compound, symmetry, case, method, remark, result, experimental value
BaLaAgS3, Cmcm, +1.5% uniaxial strain along [001], PBEsol, -, computed smallest valence-to-conduction band gap at the same k-point 2.028 eV, -
GaAl₂N₃, #44, at 5 GPa, PBEsol, -, computed smallest valence-to-conduction band gap at the same k-point 3.332 eV, "GaAl2N3 (alloy, P63mc): band gap = 4.87 eV (film, optical transmittance and reflectance)"
LuTaS₄, #13, -, HSE06, -, computed smallest valence-to-conduction band gap at the same k-point 1.871 eV, -
Sr₃Sc₂Cu₂O₅Se₂, #139, -, HSE06, -, computed smallest valence-to-conduction band gap at the same k-point 2.711 eV, band gap = 2.9 eV
Sr₂SeH₂, #139, applied [110]–[001] shear of +6.75%, HSE06, -, computed smallest valence-to-conduction band gap at the same k-point 3.297 eV, -
Cd₃HgZn₂Te₆, #156, -, SCAN+rVV10, -, computed smallest valence-to-conduction band gap at the same k-point 0.388 eV, -
In₅AlAs₂Sb₄, #156, biaxially strained by -1% in the (0001) plane, r²SCAN+SOC, doubtful: the gap is so narrow that the bands may be crossed or inverted, computed smallest valence-to-conduction band gap at the same k-point 0.046 eV, -
LaAlTe₂, #6, -, evGW@r²SCAN, -, computed smallest valence-to-conduction band gap at the same k-point 1.016 eV, -
RbAlPH, #186, biaxially strained by +3% in the (0001) plane, rev-vdW-DF2, -, computed smallest valence-to-conduction band gap at the same k-point 2.246 eV, -
strontium peroxide, #71, -, HISS, -, computed smallest valence-to-conduction band gap at the same k-point 5.536 eV, -
Mg₅S₃SeTe, #44, at 1 GPa, HSE06, -, computed smallest valence-to-conduction band gap at the same k-point 2.887 eV, -
ThTeF2, Pmmn, -, mBJ, -, computed smallest valence-to-conduction band gap at the same k-point 1.955 eV, -
InGa₃AlN₅, #160, biaxially strained by +1.6% in the (0001) plane, HSE06, -, computed smallest valence-to-conduction band gap at the same k-point 1.959 eV; strain-induced change in total energy 7.630 meV per atom; mean in-plane stress σ_∥ (positive = tensile) 6.230 GPa, -
NaTlIn₂Cl₄, #10, -, HSE06, -, computed smallest valence-to-conduction band gap at the same k-point 2.177 eV, -
B₄P₂AsSb, #38, at 2.5 GPa, HSE12, -, computed smallest valence-to-conduction band gap at the same k-point 1.620 eV, -
PbZnS₂, #31, at 1 GPa, HSEsol, -, computed smallest valence-to-conduction band gap at the same k-point 1.563 eV, -
Sc₂InAlN₄, #156, at 4 GPa, PBEsol, doubtful: the cell's symmetry or starting geometry may have kept it from a lower structure, computed smallest valence-to-conduction band gap at the same k-point 1.830 eV, -
hafnium germanate, #47, -, MN15-L, -, computed smallest valence-to-conduction band gap at the same k-point 2.272 eV, -
ordered Mg₀.₂₅Cd₀.₇₅Te, #156, -, HSE06, -, computed smallest valence-to-conduction band gap at the same k-point 1.829 eV, -
Mg₄CdZnO₆, #10, -, HSE06, -, computed smallest valence-to-conduction band gap at the same k-point 4.272 eV, -
YSc2GaN4, Pmm2, on the lattice of YIn2GaN4, PBEsol, -, computed smallest valence-to-conduction band gap at the same k-point 2.520 eV, -
CaPbF6, Fm-3m, at 2 GPa, BLYP, -, computed smallest valence-to-conduction band gap at the same k-point 3.416 eV, -
RbK₂TlBr₄, #10, biaxially strained by +1.2% in the (001) plane, GLLB-SC, -, computed smallest valence-to-conduction band gap at the same k-point 6.541 eV, -
YScIn₂N₄, #8, -, HSE03, -, computed smallest valence-to-conduction band gap at the same k-point 2.113 eV, -